DFT results

| Formula | Space group | System | expt. | Method | Remark | Maximum local spin moment [μ_B] |
|---|---|---|---|---|---|---|
| trigonal Ni2SbPS6 | #157 | two-dimensional crystal, 1 layer | - | r²SCAN | - | 0.834 |
| monoclinic chromium thiophosphate | #12 | two-dimensional crystal, 2 layers | - | rev-vdW-DF2 | - | 2.775 |
| rhombohedral TiAl3O6 | #146 | - | - | r²SCAN | - | 0.908 |
| Mg12Zn12S11ClSe12 | P3m1 | - | - | r2SCAN+D3(BJ)-ATM | doubtful: the moment doesn't fit the electron count, so bands are partly filled on this k-mesh | 0.020 |
| CsMnSb | P4/nmm | - | ordered moment = 4.31 μB (powder, for Mn, 10 K, neutron diffraction) | r²SCAN | - | 4.113 |
| trigonal Li2MnO2 | #164 | substitutional N impurity at the O site (N_O), 16.7% N | - | GGA-PBEsol | doubtful: differences from other cells or methods may come from unequal k-meshes, smearings or other settings | 3.753 |
| tantalum hemicarbide | - | (10-10)-oriented slab, about 8 Å thick, with Ti for the outermost Ta | - | r²SCAN | doubtful: differences from other cells or methods may come from unequal k-meshes, smearings or other settings | 0.481 |
| orthorhombic CrAlO2Cl2 | #25 | two-dimensional crystal, 2 layers | - | rev-vdW-DF2 | - | 2.809 |